{"compound": "monoclinic Nb4AlN5", "space_group": "C2/m", "system": "-3% (100) biaxial strain", "method": "DFT-r2SCAN", "lattice constant a [Å]": 10.63, "lattice constant b [Å]": 2.968, "lattice constant c [Å]": 7.265, "density [g/cm³]": 7.721, "mean distance to the nearest neighbour [Å]": 2.080, "shortest distance from Al to its first shell of neighbours [Å]": 1.968}
{"compound": "hexagonal EuAgBi", "space_group": "P6_3/mmc", "system": "+3% (0001) biaxial strain", "method": "DFT (LDA)", "calculated band gap [eV]": 0.00}
{"compound": "TiTaNbC3", "space_group": "I4mm", "system": "+1% uniaxial strain along [110], other dimensions held", "method": "DFT-r2SCAN", "calculated band gap [eV]": 0.00}
{"compound": "Si3C5", "system": "sheet, +0.8% biaxial strain in its plane", "method": "DFT (LDA)", "remark": "doubtful", "ionization energy [eV]": 5.19}
{"compound": "orthorhombic InNbO4", "space_group": "Cmmm", "system": "+2% (001) biaxial strain", "method": "GW (G0W0 from LDA)", "calculated smallest direct gap [eV]": 3.315}
{"compound": "orthorhombic HfZrTi2Si4", "space_group": "Pmmm", "method": "PET-MAD-S 1.6 (machine-learned potential)", "volume [Å³/atom]": 16.1}
{"compound": "cubic MgZnAl4O8", "space_group": "F-43m", "method": "DFT-PBEsol", "remark": "doubtful", "hole mass (harmonic mean over directions) [m_e]": 1.070}
{"compound": "cubic Ag3Al", "space_group": "Fm-3m", "method": "DFT-PBEsol", "volume [Å³/atom]": 16.3}
{"compound": "theta-TaN", "space_group": "P-6m2", "method": "DFT-PBE", "bulk modulus [GPa]": 336, "measured": "bulk modulus 351 GPa (powder, in situ high-pressure X-ray diffraction)"}
{"compound": "CaH2O2", "system": "sheet, -1.5% biaxial strain in its plane", "method": "HSE06@PBE", "ionization energy [eV]": 6.34}
{"compound": "tetragonal SrPbZrTiO6", "space_group": "P4mm", "method": "DFT-PBEsol", "energy of formation [eV/atom]": -2.90}
{"compound": "rhombohedral GaBAs2", "space_group": "R3m", "method": "DFT-PBE", "lowest optical phonon at the zone centre (negative if imaginary) [cm⁻¹]": 83.83}
{"compound": "Fe3Se4", "space_group": "C2/m", "system": "spins ferromagnetic", "method": "DFT-PBEsol", "energy of formation [eV/atom]": -0.31, "measured": "Fe3Se4 (C2/m): formation enthalpy -212.2 kJ/mol, or -0.3142 eV/atom"}
{"compound": "monoclinic PbCd5S2Se4", "space_group": "Cm", "system": "+0.75% [010] uniaxial strain", "method": "GLLB-SC", "mean electron mass [m_e]": 0.23}
{"compound": "monoclinic NbWS4", "space_group": "Cm", "method": "PBE+D3(BJ)", "density of states within about 0.2 eV of the Fermi level [states/eV per atom]": 0.449}
{"compound": "CrVO4-III", "method": "DFT-HSE06", "remark": "not the ground state", "largest spin moment on one atom [μB]": 2.881, "measured": "ordered moment 2.1 μB (CrVO4 type, for Cr, neutron diffraction)"}
{"compound": "Al3As2Sb", "space_group": "I-4m2", "system": "+0.75% uniaxial strain along [001]", "method": "MACE-MPA-0 (machine-learned potential)", "energy relative to the unstrained cell [meV/atom]": 0.215, "uniaxial stress, positive in tension [GPa]": 0.371}
{"compound": "cubic perovskite CsPbI3", "method": "HSE06+D3(BJ)", "calculated band gap [eV]": 2.01}
{"compound": "tetragonal YbSnWO6", "space_group": "P4mm", "method": "DFT (LDA)", "volume [Å³/atom]": 13.1}
{"compound": "orthorhombic SnSi2Ge3", "space_group": "Imm2", "method": "MACE-MPA-0 (machine-learned potential)", "volume [Å³/atom]": 23.8}
{"compound": "InTe", "system": "sheet", "method": "DFT (LDA)", "remark": "without LO-TO splitting", "top optical phonon [cm-1]": 210}
{"compound": "SnGeSi4", "space_group": "Imm2", "system": "-1.5% biaxial strain in the (001) plane", "method": "GFN1-xTB (tight binding)", "remark": "without LO-TO splitting", "top optical phonon [cm-1]": 471}
{"compound": "trigonal Hg2SSe", "space_group": "P3m1", "method": "Stillinger-Weber (force field)", "shear modulus (Hill average) [GPa]": 21.29, "Young's modulus (Hill average) [GPa]": 57.06, "elastic constant C11 [GPa]": 89.74, "elastic constant C12 [GPa]": 46.85, "elastic constant C13 [GPa]": 42.12, "elastic constant C33 [GPa]": 93.52}
{"compound": "rhombohedral Pb6PAs3", "space_group": "R-3m", "system": "+0.5% (0001) biaxial strain", "method": "DFT-PBEsol", "lattice constant a [Å]": 9.648, "lattice constant c [Å]": 12.02, "density [g/cm³]": 7.706, "mean distance to the nearest neighbour [Å]": 2.930, "shortest distance from As to its first shell of neighbours [Å]": 2.980, "longest distance from As to its first shell of neighbours [Å]": 2.999}
{"compound": "Mg2Zn", "space_group": "P-62m", "method": "revPBE", "volume [Å³/atom]": 19.8}
{"compound": "L12 Fe3Pt", "space_group": "Pm-3m", "method": "DFT (LDA)", "density of states within about 0.2 eV of the Fermi level [states/eV per atom]": 1.487, "mean Fermi velocity [10⁵ m/s]": 3.684, "largest spin moment on one atom [μB]": 0.000, "measured": "ordered moment 2.7 μB (Cu3Au type, for Fe, 4.2 K, atomically ordered)"}
{"compound": "orthorhombic La2IrSn4", "space_group": "Amm2", "system": "+1% (010) biaxial strain", "method": "SevenNet-0 (machine-learned potential)", "energy relative to the unstrained cell [meV/atom]": 1.381, "mean in-plane stress, positive in tension [GPa]": 0.798}
{"compound": "alpha-quartz SiO2", "space_group": "P3_221", "system": "+1.2% (0001) biaxial strain", "method": "Tersoff (force field)", "volume [Å³/atom]": 13.9, "measured": "unstrained SiO2 (P3221): volume 12.55 Å³/atom (diffraction)"}
{"compound": "hexagonal WMoS2Se2", "space_group": "P-6m2", "system": "+0.5% [1-100] uniaxial strain", "method": "GFN1-xTB (tight binding)", "remark": "doubtful: it relaxed to a cell whose proportions differ from the given one's by over 8%", "volume [Å³/atom]": 18.2}
{"compound": "cubic Al3GaN4", "space_group": "Pm-3m", "method": "GW (G0W0 from PBE)", "calculated band gap [eV]": 3.34, "measured": "Al3GaN4 (alloy, P63mc): band gap 5.2 eV (film, doped, 295 K, photoluminescence)"}
{"compound": "orthorhombic HfTi7Si8", "space_group": "Pmmm", "method": "PET-MAD-S 1.6 (machine-learned potential)", "volume [Å³/atom]": 14.9}
{"compound": "tetragonal Ba2TiPbO6", "space_group": "P4/mmm", "method": "SevenNet-l3i5 (machine-learned potential)", "bulk modulus [GPa]": 120}